Calculated properties

Crystal  Space group  System  experiment  Theory  Remark  Result
HfAl4C4  P-3m1  interstitial B  -  r2SCAN meta-GGA  -  binding energy (BE) of one additional B atom 0.13 eV; relaxation volume of one B interstitial 1.2 Å³; difference in total cell magnetic moment (with minus without one interstitial B atom) 0.00 μ_B
Hf4CN3(01-18) surface  No. 166  -  -  r2SCAN meta-GGA  on (01−18), next to Hf  dissociation barrier of adsorbed H2 (r2SCAN) 0.43 eV; ΔE‡_diss from H2(g) (r²SCAN) 0.31 eV; energy of dissociatively adsorbed H2 with adjacent fragments, using the r²SCAN functional -0.99 eV; transition-state (TS) energy for H2 splitting at the r2SCAN level 0.31 eV
GdAu  No. 63  -  GdAu (Pm-3m): volume 23.19 Å³/atom (diffraction)  r2SCAN meta-GGA  -  cell volume per atom 24.5 Å3/atom
ScCoC2  No. 129  -  -  r2SCAN+rVV10  -  cell volume per atom 9.9 Å3/atom
MgAl2C2  No. 156  -  MgAl2C2 (P-3m1): volume 11.49 Å³/atom (298 K, diffraction)  r2SCAN meta-GGA  -  cell volume per atom 12.3 Å3/atom
La2MgGeO6  No. 148  -  -  HSE06 (on a learned potential's structures, which DFT didn't relax again where its forces were small, with any size correction from that potential's own relaxations, and in HSE06's lattice)  here with no correction for the supercell's size  HSE06 diffusion barrier for interstitial copper along the most favourable path 0.677 eV
Pr4RuHg  No. 216  -  -  r2SCAN+rVV10  -  bulk elastic modulus 60 GPa
SrZrSi2O7  No. 14  -  -  r2SCAN+rVV10  -  bulk elastic modulus 111 GPa
1T-zirconium ditelluride  No. 164  -  -  r2SCAN meta-GGA  -  shear elastic modulus 15 GPa; Young's modulus E 36 GPa
HoSc2Fe9(01-18) surface  No. 166  -  -  r2SCAN meta-GGA  -  surface formation energy 2.00 J m-2
ordered Ag4ZrSe3.875S0.125  No. 8  -  -  HSEsol  -  formation energy per atom -0.60 eV per atom
Y2Pd3Ga4  No. 60  -  -  r2SCAN meta-GGA  -  theoretical band gap Eg 0.00 eV
ScRh3B  No. 221  -  -  r2SCAN meta-GGA  -  maximum local magnetic moment 0.13 μ_B; μ0M 0.06 T; absolute DOS spin polarization at EF 8 %
MnCo7  No. 225  -  -  r2SCAN meta-GGA  -  bulk elastic modulus 192 GPa
ZnIn2As2Se  No. 44  -  -  r2SCAN meta-GGA  -  net magnetization 0.00 μB/atom
Tm4Ni3Ga  No. 25  -  -  r2SCAN meta-GGA  -  crystallographic density Dx 9.76 g/cm³; decomposition energy ΔEd (compound minus competing phases) 26 meV per atom; Fermi-level density of states 0.56 per eV per atom
NaSrBr3  Cmcm  -  -  r2SCAN meta-GGA  -  crystallographic density Dx 3.89 g/cm³; decomposition energy ΔEd (compound minus competing phases) 6 meV per atom; cohesive energy 3.54 eV per atom
Mg2CdZnSe4  I-42m  -  -  r2SCAN+rVV10  -  shear elastic modulus 19 GPa; Young's modulus E 50 GPa
V9Fe3Ga4  P-43m  -  -  r2SCAN meta-GGA  -  crystallographic density Dx 7.14 g/cm³; decomposition energy ΔEd (compound minus competing phases) 60 meV per atom; cohesive energy 4.40 eV per atom; Fermi-level density of states 0.12 per eV per atom
Nb48FeSi15(010) surface  No. 1  -  -  r2SCAN meta-GGA  -  surface formation energy 2.53 J m-2
K2Hf3Se6  No. 12  -  -  r2SCAN meta-GGA  -  shear elastic modulus 26 GPa; Young's modulus E 64 GPa
Sr16MnV7O32  No. 47  -  -  r2SCAN+U  -  crystallographic density Dx 5.20 g/cm³
MgZn2S3  Cmc21  -  -  r2SCAN meta-GGA  -  shear elastic modulus 29 GPa; Young's modulus E 76 GPa
Mg18Zn8WO27  R-3m  -  -  HSE06 hybrid DFT  -  theoretical band gap Eg 0.00 eV
NdCuAl  P-62m  -  -  r2SCAN meta-GGA  -  cell volume per atom 20.4 Å3/atom
MgZn2BeO4  No. 121  -  -  HSE06 hybrid DFT  -  theoretical direct gap Eg^dir 3.97 eV; crystallographic density Dx 4.56 g/cm³; decomposition energy ΔEd (compound minus competing phases) 79 meV per atom
GaSn2Sb  I-42d  (116) surface  -  r2SCAN+rVV10  -  surface formation energy 0.69 J m-2
Cu2CdGeTe2Se2  No. 42  -  -  r2SCAN+rVV10  -  crystallographic density Dx 5.92 g/cm³; decomposition energy ΔEd (compound minus competing phases) 30 meV per atom; cohesive energy 3.28 eV per atom
Nb3C2  No. 12  -  -  r2SCAN meta-GGA  -  formation energy per atom -0.60 eV per atom
TiMoN2  No. 59  -  -  r2SCAN meta-GGA  -  ΔE for the lowest-energy site swap of two unlike atoms 0.38 eV
BaCa17Ga18Se18S27  No. 156  -  -  vdW-DF-cx  -  formation energy per atom -1.32 eV per atom
Ca3V2O7  No. 36  -  -  r2SCAN+U  -  crystallographic density Dx 4.00 g/cm³